Calculated properties

Compound & Space group & System & Method & Cell volume per atom [Å³/atom] & lab value \\
\hline
Hg$_{3}$Cd$_{2}$Se$_{2}$TeS$_{2}$ & Pm & 1.5 GPa & PBEsol & 28 & - \\
fluorite-type In$_{2}$Au & - & +3% (110) biaxial strain & HSE06 & 25 & unstrained In2Au (Fm-3m): volume = 22.91 Å³/atom (diffraction) \\
SnZnCu$_{2}$Se$_{2}$Te$_{2}$ & C2 & - & PET-MAD-S 1.6 (machine-learned potential) & 26 & - \\
Ga$_{2}$Ru$_{2}$Ge & P$\bar{3}$m1 & - & r²SCAN & 16 & - \\
Al$_{4}$As$_{3}$Sb & R3m & [0001] axis strained uniaxially by -2% & HSE06 & 24 & - \\
Cu$_{2}$C$_{3}$S$_{3}$ & P$\bar{1}$ & - & r²SCAN & 15 & - \\
YNaTlCsCl$_{6}$ & F$\bar{4}$3m & - & PET-OMAD-S (machine-learned potential) & 29 & - \\
SrAlGeH & P3m1 & - & r²SCAN & 19 & - \\
CdSnAsSb & Cc & -2% uniaxial strain along [001] & r²SCAN & 31 & - \\
Al6C3N2 & R-3m & +1% uniaxial strain along [1-100] & GAM & 11 & unstrained Al6C3N2 (R-3m): volume = 11.08 Å³/atom (diffraction) \\
Cu$_{3}$Au & P4/nmm & - & WC & 13 & Cu3Au (Pm-3m): volume = 13.08 Å³/atom (diffraction) \\
zinc-blende magnesium sulfide & - & - & LDA & 22 & MgS (Fm-3m): volume = 17.61 Å³/atom (diffraction) \\